formula; symmetry; method; remark; result; measured
monoclinic Cs4MoO4(O2); C2; r2SCAN+rVV10; -; "ρ_calc 4.31 g cm⁻³; formation energy ΔEcp relative to the most competing phases 60 meV per atom; cohesive energy per atom 4.25 eV per atom"; -
orthorhombic PbTi2SnO6; Pmm2; r2SCAN; -; atomic volume 13.4 Å3/atom; -
monoclinic MoCl2F; C2/m; r2SCAN+rVV10; -; "ρ_calc 3.81 g cm⁻³; formation energy ΔEcp relative to the most competing phases -15 meV per atom; cohesive energy per atom 4.10 eV per atom"; -
tetragonal Sr3Pd2O7; I4/mmm; r2SCAN; -; "ρ_calc 6.13 g cm⁻³; cohesive energy per atom 4.59 eV per atom; Fermi-level density of states 0.42 per eV per atom"; -
tetragonal KCrSCl2; P4/mmm; r2SCAN+rVV10; -; atomic volume 22.4 Å3/atom; -
Rb3CrF6; Fm-3m; r2SCAN+U; -; total magnetic moment per atom 0.30 Bohr magnetons per atom; -
orthorhombic TaOsSi; Pnma; r2SCAN; -; total magnetic moment per atom 0.00 Bohr magnetons per atom; -
orthorhombic ZnGaAsTe; Pmn21; HSE06; -; theoretical E_gap 1.53 eV; -
rhombohedral Ir3TeIBr6; R3m; HSE06; -; theoretical minimum vertical gap between the valence and conduction bands 2.09 eV; -
Tl2NiCoCl6; P4/mmm; r2SCAN+U+rVV10; -; atomic volume 22.6 Å3/atom; -
orthorhombic Cs2HgSe2; Pbam; r2SCAN+rVV10; -; "shear modulus 7 GPa; tensile modulus 18 GPa"; -
orthorhombic GdPtAu; Pnma; r2SCAN; -; atomic volume 20.9 Å3/atom; -
CoRuP; Pnma; r2SCAN; -; "maximum local magnetic moment 1.03 Bohr magnetons; Js 0.55 T; magnitude of the spin polarisation of the Fermi-level density of states 54 %; energy of the lowest non-ferromagnetic order relative to the ferromagnetic state 51 meV per magnetic atom"; -
KTiNi5As2; P4/mmm; r2SCAN; -; compression modulus 74 GPa; -
KAuTe; P63/mmc; PBE; -; atomic volume 32.9 Å3/atom; volume = 30.36 Å³/atom (diffraction)
rhombohedral Ga2S3; R3m; HSE06; -; theoretical minimum vertical gap between the valence and conduction bands 2.97 eV; Ga2S3 (α, monoclinic, Cc): optical gap = 3.44 eV
Ba4Mg2O3N2; P-3m1; r2SCAN; -; E_f -1.83 eV per atom; -
hexagonal LaMgRh; P-62m; PBE; -; theoretical E_gap 0.00 eV; -
cubic MnPtBi; F-43m; r2SCAN; -; total magnetic moment per atom 1.42 Bohr magnetons per atom; -
tetragonal Rb5AuSn4; I-4; HSE06; -; theoretical E_gap 1.04 eV; -
hexagonal MnCO3; P6322; r2SCAN+U; -; "maximum local magnetic moment 4.32 Bohr magnetons; Js 0.00 T; energy of the lowest non-ferromagnetic order relative to the ferromagnetic state -9.5 meV per magnetic atom"; MnCO3 (calcite, R-3c): ordered moment = 5 μB (for Mn)
tetragonal MnVO4; I41md; PBE+U; -; atomic volume 10.5 Å3/atom; -
monoclinic Li3Ni3MnO8; C2/m; r2SCAN; the magnetic order is undecided; total magnetic moment per atom 0.13 Bohr magnetons per atom; -
tetragonal K2PdBr5; P4/mmm; r2SCAN+rVV10; -; atomic volume 32.7 Å3/atom; -